Cu2Mn2AsSb (P21/m), -3% uniaxial strain along [100]; DFT (PBE); lattice constant a 6.212 Å; lattice constant b 3.943 Å; lattice constant c 7.835 Å; density 7.505 g/cm³; mean distance to the nearest neighbour 2.540 Å; shortest distance from Sb to its first shell of neighbours 2.649 Å
AlB3N4 (Imm2), at 3 GPa; r2SCAN+D3(BJ); lattice constant a 2.621 Å; lattice constant b 12.52 Å; lattice constant c 4.677 Å; density 2.498 g/cm³; mean distance to the nearest neighbour 1.490 Å; shortest distance from N to its first shell of neighbours 1.358 Å
Zn₃O₂S (Imm2), under 3 GPa pressure; PET-OMAD-S (machine-learned potential); volume 13.6 Å³ per atom
SnWO₅ (Pm), ε_biax = +0.8% in the (001) plane; DFT (PBEsol); energy relative to the unstrained cell 1.460 meV/atom; mean in-plane stress, positive in tension 2.126 GPa
Sr₂TiNbO₆ (P4/mmm); DFT (PBEsol); lattice constant a 3.959 Å; lattice constant c 7.923 Å; density 5.510 g/cm³; mean distance to the nearest neighbour 2.124 Å; shortest distance from Ti to its first shell of neighbours 1.971 Å; longest distance from Ti to its first shell of neighbours 1.979 Å
AlBP2 (P3m1); DFT-LDA; calculated band gap 0.35 eV
BAl₃P₂As₂ (P3m1); r2SCAN+D3(BJ); formation energy -0.40 eV per atom
MnCrTi₂O₆ (R3); DFT (PBE) (remark: not the ground state; doubtful: it includes the strain energy of another functional's geometry); formation energy -2.56 eV per atom
AgIn (P4/mmm), optimized from a Cmmm geometry; r2SCAN meta-GGA; density of states within about 0.2 eV of the Fermi level 0.327 states/eV per atom; mean Fermi velocity 13.32 10⁵ m/s; energy relative to the P4/mmm structure -0.88 meV/atom
HfZrSn4S12, sheet, +4% uniaxial strain along a shortest lattice vector; DFT (PBE); calculated smallest direct gap 1.210 eV
LiPSe2 (Cm); DFT-LDA; mean distance from the P site to its 4 nearest neighbours 2.471 Å
2H-AlCuO₂, under 3 GPa pressure; LDA (VWN) (remark: doubtful); hole mass (harmonic mean over directions) 4.508 m_e [lab value: AlCuO2 (delafossite 3R, R-3m) at ambient pressure: hole mass = 0.6 m_e (single crystal, in the basal plane, 300 K, ARPES)]
La2BiFeO6 (P-6m2); TPSS (remark: doubtful: it includes the strain energy of another functional's geometry); formation energy -2.31 eV per atom
ZrSiC₂ (P6₃mc); DFT (PBE); volume 13.5 Å³ per atom
ordered BeSe₀.₂₅S₀.₇₅ (P-43m); r2SCAN meta-GGA; density 2.905 g/cm³; mean distance to the nearest neighbour 2.131 Å; lattice constant a 4.942 Å; mean distance from the Be site to its 4 nearest neighbours 2.140 Å
ZrCuAl₂ (P4/nmm); PET-OMat-S (machine-learned potential); lowest optical phonon at the zone centre (negative if imaginary) 120.0 cm⁻¹
PbGeO₂ (Cm), using the SnGeO₂ cell parameters; HSE06@PBE; calculated band gap 2.41 eV
CuAu-ordered In₀.₅Ga₀.₅Sb; DFT (PBEsol) (remark: without LO-TO splitting); highest zone-center phonon frequency 200 cm⁻¹
Mg₂AsCl (R3m), ε_[0001] = +1.5%, uniaxial; DFT (PBE); energy relative to the unstrained cell 0.346 meV/atom; uniaxial stress, positive in tension 0.288 GPa
L21 TiRu₂Al; MACE-MPA-0 (machine-learned potential); volume 14.3 Å³ per atom
ordered Ge₀.₅Si₂.₅N₄ (F-43m); GFN1-xTB (tight binding); volume 9.2 Å³ per atom
ordered AlSe₀.₆₂₅S₀.₃₇₅ (Cm); r2SCAN+rVV10 (remark: doubtful: it includes the strain energy of another functional's geometry); formation energy -0.90 eV per atom
GaAl6BN8 (P-42m); PBE0@PBE; calculated smallest direct gap 5.170 eV
ZrPtS₂Se₂ (P2/m); DFT-LDA (remark: doubtful: the gap is so narrow that the bands may be inverted); mean electron effective mass 0.42 electron masses